| Compound | Symmetry | System | Functional | Result | lab value |
|---|---|---|---|---|---|
| MgCu₂Ge | P6₃/mmc | - | phonons alone in r2SCAN, at 300 K | mean free path of electrons at 300 K in r2SCAN 8.3 nm | - |
| LiAlW4Si7N16 | R3m | - | Boltzmann equation in r2SCAN | share of the lattice thermal conductivity that is tunnelling between modes at 300 K by the Boltzmann equation in r2SCAN 0.94 %; mean width of the phonons, as a share of their frequency, at 300 K by the Boltzmann equation in r2SCAN 0.53 %; mean lattice thermal conductivity in r2SCAN at 300 K 95.3 W/(m K) | - |
| Sc2O2Te | C2/c | - | r²SCAN | net moment 0.00 μB/atom | - |
| GeO₂ | I4/m | - | B3LYP | electronic permittivity 3.29; lowest optical vibration at Γ 137 cm⁻¹; highest vibration at Γ, with the longitudinal shift 818 cm⁻¹ | GeO2 (P42/mnm): electronic permittivity = 4.4 (along c) |
| BaMn₂VO₄(AsO₄) | Ibca | - | r2SCAN+U | volume 13.2 Å³/atom | - |
| TlSrSn2O6 | Fm-3m | - | r2SCAN+rVV10, from the Fermi surface | mean plasma frequency 2.54 eV | - |
| Ti₂Sn₃O₁₀ | Cmm2 | - | HSE06 | net moment 0.00 μB/atom | - |
| LiAl₂TaN₄ | Pmn2₁ | - | HSE06 | calculated least direct gap 4.86 eV; calculated band gap with spin-orbit coupling 4.60 eV | - |
| chalcopyrite GaAlAs2 | I-42d | (110) surface | r²SCAN | surface energy 0.78 J/m2 | - |
| Ba₃Zn₇O₁₀ | Pmmm | - | r²SCAN | volume 12.9 Å³/atom | - |
| Ac₂AgIn (321) surface | Fm3̄m | - | r2SCAN+rVV10 | surface energy 0.94 J/m2 | - |
| ordered Na₀.₅Li₀.₅BC | P6̄m2 | - | r²SCAN | bulk modulus 151 GPa | - |
| YMg3Hf12C4N12 | Im-3m | - | r²SCAN | energy of formation -1.66 eV/atom | - |
| Ca₂V₂O₇ | C2/m | - | r²SCAN | net moment 0.00 μB/atom | - |
| cinnabar HgTe | P3121 | carriers: holes, per-atom: 0.1 | r²SCAN | superconducting temperature with 0.1 holes per atom in r2SCAN 0.0 K; superconducting temperature by anisotropic theory with 0.1 holes per atom in r2SCAN 0.0 K; electron-phonon coupling λ with 0.1 holes per atom in r2SCAN 0.34; logarithmic mean energy of the phonons that couple with 0.1 holes per atom in r2SCAN 4.8 meV | - |
| CaTa₃ON₅ | P3₂ | - | HSE06 | volume 12.1 Å³/atom | - |
| Cu₃Al₄Si₄ | Ibam | - | PBEsol | shear modulus 45 GPa; Young's modulus 118 GPa | - |
| Li₄Ag₃Se (110) surface | Cmcm | - | r²SCAN | surface energy 0.65 J/m2 | - |
| CeInNSe₂ | R3̄m | - | r²SCAN | density 6.26 g/cm³; energy above competing phases 32 meV/atom; cohesive energy 4.52 eV/atom | - |
| Ca₂SF₂ | P3̄m1 | temperature: 300 | Boltzmann equation in PET-MAD, on a structure that the potential relaxed and DFT didn't | mean lattice thermal conductivity at 300 K by the Boltzmann equation in a learned potential 5.70 W/(m K); lattice thermal conductivity in its best direction at 300 K by the Boltzmann equation in a learned potential 6.35 W/(m K); lattice thermal conductivity in its worst direction at 300 K by the Boltzmann equation in a learned potential 5.38 W/(m K); ratio of the best direction's lattice thermal conductivity to the worst's at 300 K by the Boltzmann equation in a learned potential 1.18; mean lattice thermal conductivity with one isotope of each element at 300 K by the Boltzmann equation in a learned potential 5.74 W/(m K); mean width of the phonons, as a share of their frequency, at 300 K by the Boltzmann equation in a learned potential 2.33 % | - |
| AgIn5S8 | F-43m | (110) surface | r2SCAN+rVV10 | surface energy 0.67 J/m2 | - |
| BiThNSe₂ | P4/nmm | temperature: 600, bands: hse06, carriers: electrons, doping: 19 | AMSET without the carriers' screening of phonons (r2SCAN's bands fitted to HSE06's, with spin-orbit coupling) | Seebeck coefficient with 10¹⁹ electrons per cm³ at 600 K by AMSET -281 μV/K; peak power factor with electrons at 600 K by AMSET 19.1 μW/(cm K²); peak power factor with electrons at 600 K by AMSET along the best axis 28.7 μW/(cm K²); ratio of the best axis's peak power factor with electrons at 600 K by AMSET to the worst axis's at that doping 1000; peak figure of merit with electrons at 600 K for an assumed lattice 0.77 | - |
| YScTe₃Se | P1̄ | - | r²SCAN | net moment 0.00 μB/atom | - |
| MgHfTeO6 | P312 | temperature: 300 | Boltzmann equation in r2SCAN | mean lattice thermal conductivity in r2SCAN at 300 K 16.4 W/(m K); lattice thermal conductivity in its worst direction at 300 K by the Boltzmann equation in r2SCAN 14.96 W/(m K); ratio of the best direction's lattice thermal conductivity to the worst's at 300 K by the Boltzmann equation in r2SCAN 1.29; mean width of the phonons, as a share of their frequency, at 300 K by the Boltzmann equation in r2SCAN 0.82 %; share of the lattice thermal conductivity that is tunnelling between modes at 300 K by the Boltzmann equation in r2SCAN 1.11 % | - |